{"compound": "Na3ScBr6", "space_group": "P-31c, trigonal", "system": "(0001) face, film 12.9 angstroms in thickness", "method": "PBEsol", "E_vac − E_VBM [eV]": 7.54}
{"compound": "Sn2NiF6", "space_group": "P-3, trigonal", "system": "sheet, 1 layer thick", "method": "LDA+U", "E_vac − E_VBM [eV]": 7.15}
{"compound": "Zr3S2Se4", "space_group": "C2/m, monoclinic", "system": "sheet, 3 monolayers", "method": "rVV10", "E_vac − E_VBM [eV]": 5.84}
{"compound": "KScO2", "space_group": "P63/mmc, hexagonal", "system": "(11-20) face, film 6.4 angstroms in thickness", "method": "HSE06", "E_vac − E_VBM [eV]": 4.41}
{"compound": "BaVF6", "space_group": "R-3m, rhombohedral", "system": "(11-20) face, film 7.4 angstroms in thickness", "method": "PBEsol", "E_vac − E_VBM [eV]": 5.52}
{"compound": "ordered Sr0.8Ca0.2O", "space_group": "I4/m, tetragonal", "system": "(110) face, film 11.3 angstroms in thickness", "method": "vdW-DF", "E_vac − E_VBM [eV]": 2.99}
{"compound": "ordered MoTe1.5Se0.5", "system": "sheet", "method": "WC", "remark": "doubtful", "E_vac − E_VBM [eV]": 4.93}
{"compound": "Al3BP3As", "space_group": "Pmm2, orthorhombic", "system": "(100) face, film 9.2 angstroms in thickness", "method": "PBEsol", "E_vac − E_VBM [eV]": 5.12}
{"compound": "Bi3InS6", "space_group": "P21/m, monoclinic", "system": "(010) face, film 8.0 angstroms in thickness", "method": "PBEsol", "E_vac − E_VBM [eV]": 5.53}
{"compound": "zinc-blende ZnTe", "system": "(110) face, film 12.8 angstroms in thickness", "method": "PBEsol", "E_vac − E_VBM [eV]": 5.13, "experiment": "ionisation energy = 5.76 eV ((110) face)"}
{"compound": "ordered Hg0.6Zn0.4Te", "space_group": "R3m, rhombohedral", "system": "(11-20) face, film 9.0 angstroms in thickness", "method": "r²SCAN+D4", "E_vac − E_VBM [eV]": 5.26}
{"compound": "NaAuO2", "space_group": "Cmcm, orthorhombic", "system": "(100) face, film 5.4 angstroms in thickness", "method": "HISS", "E_vac − E_VBM [eV]": 6.04}
{"compound": "LiSb3O4Cl2", "space_group": "Amm2, orthorhombic", "system": "(110) face, film 5.6 angstroms in thickness", "method": "r2SCAN", "remark": "doubtful: the cell's symmetry or starting geometry may have kept it from a lower structure", "E_vac − E_VBM [eV]": 5.43}
{"compound": "CsTlF2", "space_group": "C2/m, monoclinic", "system": "(001) face, film 10.8 angstroms in thickness", "method": "LDA", "E_vac − E_VBM [eV]": 5.71}
{"compound": "LiTl2TiCl6", "system": "(10-10) film, about 12 Å thick (on the ordered crystal's own axes), with F for the outermost Cl", "method": "HSE06", "E_vac − E_VBM [eV]": 5.73}
{"compound": "WSSe", "space_group": "Pmma, orthorhombic", "system": "sheet, 2 monolayers", "method": "r²SCAN+D3(BJ)", "E_vac − E_VBM [eV]": 5.29}